zinc-blende CdS by optB88-vdW => average volume per atom 26.4 A^3/atom; vs expt.: volume = 24.81 Å³/atom (diffraction)
In4Zr4TiHf (P4/m, tetragonal) by DFT-PBEsol => average volume per atom 21.8 A^3/atom
GaAl4BAs6 (P3m1) by LAK => average volume per atom 22.1 A^3/atom
Hg3STe2 (Imm2) by DFT-PBEsol => average volume per atom 31.3 A^3/atom
SbO2IF8 (P21/c, monoclinic) by DFT (LDA) => average volume per atom 11.9 A^3/atom; vs expt.: volume = 14.60 Å³/atom (diffraction)
CuBaSO (Pmmm, orthorhombic), -0.75% strain applied along the [001] axis by vdW-DF3-opt2 => average volume per atom 19.9 A^3/atom
Ni4Ti3Ge4 (Immm, orthorhombic), (001) biaxial strain, ε = +1% by vdW-DF3-opt1 => average volume per atom 13.7 A^3/atom
Cu2Y2Li (P4/mbm, tetragonal) by r²SCAN+D3(BJ) => average volume per atom 20.8 A^3/atom
CoAl2SO8 (Cmmm), -1.6% biaxial strain in the (001) plane by PET-OMat-S (machine-learned potential) => average volume per atom 8.5 A^3/atom
PtGe (P63/mmc, hexagonal) by optB88-vdW => average volume per atom 17.7 A^3/atom; vs expt.: PtGe (Pnma): volume = 16.08 Å³/atom (diffraction)
SnPt3S4Se4 (P3m1), at 1 GPa by GFN1-xTB (tight binding) => average volume per atom 17.2 A^3/atom
antimonselite (Sb2Se3) by HSE06+D3 => average volume per atom 27.8 A^3/atom; vs expt.: volume = 26.92 Å³/atom (diffraction)
TiSe3 (Cmcm, orthorhombic) by rev-vdW-DF2 => average volume per atom 21.5 A^3/atom
HgZnCd4Se5Te (Cm, monoclinic), -3% strain applied along the [001] axis by DFT (r2SCAN) => average volume per atom 28.7 A^3/atom
ZrAu2Al (P63/mmc) by DFT-PBEsol => average volume per atom 18.1 A^3/atom
BaPt2P (I41/amd), +1.5% biaxial strain in the (110) plane by DFT-PBEsol => average volume per atom 25.9 A^3/atom
Hf2S3Se (Fmm2), at 12 GPa by HSE06+D3(BJ) => average volume per atom 16.1 A^3/atom
Au6Ba2SiGe (P4mm, tetragonal), at 8 GPa by DFT-PBEsol => average volume per atom 20.5 A^3/atom
NiPtCo4 (Pmm2, orthorhombic) by hybrid DFT (HSE06) => average volume per atom 12.5 A^3/atom
SnBeLi2 (F-43m, cubic) by DFT (LDA) => average volume per atom 13.9 A^3/atom
CS2 (Cmce, orthorhombic), at 4 GPa by r²SCAN+D4 => average volume per atom 19.9 A^3/atom
Bi4Pt4TiZrMg2 (I-4, tetragonal) by DFT (r2SCAN) => average volume per atom 22.3 A^3/atom
SnHf4S6Se4 (P3m1, trigonal), at 0.5 GPa by MACE-MPA-0+D3(BJ) (machine-learned potential) => average volume per atom 22.3 A^3/atom
GaCuPd2 (P4/mmm, tetragonal), (001) biaxial strain, ε = +1.6% by PET-OMat-S (machine-learned potential) => average volume per atom 14.3 A^3/atom
Ni2TiZrGe4 (P4mm, tetragonal) by DFT-PBEsol => average volume per atom 15.0 A^3/atom
Ir6Y2B (Fm-3m, cubic), (001) biaxial strain, ε = -2% by DFT-PBEsol => average volume per atom 14.7 A^3/atom
Cu2PdSi (P4/mmm, tetragonal) by DFT (r2SCAN) => average volume per atom 12.6 A^3/atom
Co2CrGe (P4/mmm, tetragonal) by DFT (r2SCAN) => average volume per atom 11.6 A^3/atom
TiAs2O6F2 (P-3m1, trigonal) by HSE06+D3 => average volume per atom 14.3 A^3/atom
RuCaSrBaO6 (F-43m, cubic) by OFR2 (remark: not the ground state) => average volume per atom 14.0 A^3/atom
Au3Y2Si (Pmm2, orthorhombic) by DFT-PBEsol => average volume per atom 20.3 A^3/atom
Al2NP (R3m, rhombohedral), at 8 GPa by LC-ωPBE => average volume per atom 13.9 A^3/atom